Q: What does LDA give for Ti<sub>3</sub>V<sub>2</sub>N<sub>4</sub>(001) (C2/m, #12) (film thickness 6.2 Å)?
A: The density of states within about 0.2 eV of the Fermi energy is 0.810 states/eV per atom.

Task: estimate the r2SCAN result for a neutral lithium monovacancy in Li<sub>2</sub>InAlSe<sub>4</sub> (I-42m, #121) (40-atom host supercell, chemical potentials taken from the elemental phases).
Answer: ΔE<sub>f</sub> 3.5 eV

Q: What does HSE06 give for a hafnium substitutional on calcium in CaLa<sub>5</sub> (P4/mmm, #123) (site fraction 1/4)?
A: The substitution energy E<sub>sub</sub> is 1.3 eV.

Q: What does HSE06 give for Zn substituting for Sn in ScPt2Sn (P63/mmc) (1 in 8) (remark: doubtful)?
A: The substitution energy E<sub>sub</sub> is 0.5 eV.

Task: estimate the HSE06 result for bcc V(111) (film thickness 3.4 Å) (remark: doubtful).
Answer: workfunction 4.2 eV
As measured, V (Im-3m) has a work function of 4.3 eV.

Task: estimate the r2SCAN result for a neutral oxygen monovacancy (4-fold site) in Li<sub>2</sub>HfTeO<sub>6</sub> (R3, #146) (periodic cell with 70 atoms).
Answer: average outward relaxation of the first-neighbor shell around the defect 0.138 Å and greatest distance moved by any host atom 0.337 Å

Q: What does HSE06 give for Cu<sub>2</sub>Al<sub>2</sub>STe<sub>3</sub> (C2, #5)?
A: The calculated largest energy gap near the Fermi level is 2.061 eV and the calculated energy gap between occupied and unoccupied states is 2.061 eV.

Q: What does r2SCAN+D3(BJ) give for AgOF(010) (C2/m, #12) (film thickness 4.8 Å)?
A: The conduction band minimum below the vacuum level is 5.5 eV.